| compound | symmetry | case | experiment | theory | remark | calculated E_g [eV] |
|---|---|---|---|---|---|---|
| VPtSi (110) surface | No. 216 | 10.2 Å slab | - | DFT-LDA | - | 0.00 |
| Ga3PAsSb (010) surface | No. 8 | 8.1 Å slab | - | PBE0@PBE | - | 2.22 |
| WSn2 (0001) surface | No. 180 | 10.0 Å slab | - | GGA-PBEsol | - | 0.00 |
| BeGeAs2 (11-20) surface | No. 160 | 3.8 Å slab | - | revPBE | - | 0.99 |
| CdTe (110) surface | - | 4.6 Å slab | bulk CdTe (zinc blende, F-43m): band gap 1.5 eV | HSE06@PBE | - | 2.70 |
| monoclinic HfO2 | - | - | band gap 5.9 eV | GGA-PBEsol | - | 4.05 |
| NaCl-type TlI (001) surface | - | 3.6 Å slab | bulk TlI (Cmcm): band gap 2.8 eV | GGA-PBE | - | 2.70 |
| Na2Au (101) surface | No. 140 | 8.7 Å slab | - | DFT-LDA | - | 0.00 |
| Sr2PdO3 | No. 71 | - | - | HSE06@PBE | - | 1.94 |
| CaAlBSnO6 | R3 | - | - | MS2 | - | 3.42 |
| GeBiSbSe4 | No. 160 | - | - | HSEsol | doubtful: the step to a band edge, which was taken from another method's bands, may not hold here | 0.29 |
| hexagonal Gd2O3 (0001) surface | - | 11.7 Å slab | bulk Gd2O3 (Ia-3): band gap 5.6 eV | GGA-PBEsol | - | 2.99 |
| SnGe2SeTe2 (11-20) surface | No. 156 | 4.2 Å slab | - | HSE06@PBE | - | 0.93 |
| α-GeSe | Pnma | - | band gap 1.0 eV (single crystal, optical absorption) | DFT-LDA | - | 0.56 |
| GeSi2 | P3m1 | (11-20) surface, 7.8 Å film, hydrogen-capped | - | HSE03 | - | 1.69 |
| Al2PAs | No. 26 | - | - | WC | - | 1.57 |
| NaLiNb2O6 | R3 | - | - | GGA-PBEsol | - | 3.15 |
| Mg3ZnO4 | R-3m | - | - | HSE06+D3(BJ)-ATM | - | 4.88 |
| La2Pd4Zn3Ge3 | No. 191 | - | - | r²SCAN | - | 0.00 |
| GeP | C2/m | sheet, 2 layers | bulk GeP (C2/m): band gap 0.9 eV | HSE06@PBE | - | 1.27 |
| Co (111) surface | No. 225 | 8.1 Å slab | bulk Co (A1, Fm-3m): band gap 0 eV (metallic, no gap) | revPBE | - | 0.00 |
| WHfO4 (100) surface | No. 31 | 7.6 Å slab | - | GGA-PBE | - | 0.00 |
| ScGaO3 | No. 161 | - | - | r²SCAN | - | 4.67 |
| WMoSe4 | No. 12 | - | Mo0.5W0.5Se2 (monolayer, P63/mmc): optical gap 1.57 eV (monolayer, 300 K, photoluminescence) | r²SCAN+rVV10 | - | 0.89 |
| SnGeN2 (010) surface | No. 46 | 3.8 Å slab | - | HSE06+D3(BJ) | - | 1.77 |
| TiS2 | No. 194 | nanosheet, 1 layer thick | TiS2 (P-3m1): band gap 1.0 eV (film, 1 layer, ARPES) | HSE | - | 1.71 |
| B2 WMo (110) surface | - | 13.3 Å slab | - | GGA-PBE | - | 0.00 |
| Na2Li2AgCl3Br2 | No. 44 | - | - | PBE0 | - | 5.24 |
| GaAl4Sb5 (11-20) surface | No. 160 | 6.5 Å slab | Al0.8Ga0.2Sb (alloy, F-43m): band gap 1.49 eV (300 K, cast ingot, p-type 8.6e17 to 2.8e18 cm-3, optical) | r²SCAN | - | 0.29 |
| LiMgFe4O8 | F-43m | - | - | PBE+U | not the ground state | 0.00 |
| LiOH | No. 129 | nanosheet, 5 layers thick | - | DFT-LDA | - | 3.92 |
| Sc2Te3 | No. 166 | - | - | HSE | - | 0.82 |